formula	space group	functional	remark	volume [A^3/atom]	experiment
Co2GePd2Si5	P4mm	MACE-MPA-0 (machine-learned potential)	doubtful: it relaxed to a cell whose proportions differ from the given one's by over 8%	13.3	-
tetragonal LiH2N	I-4	PBE+D3	-	7.7	volume 8.13 Å³/atom (diffraction)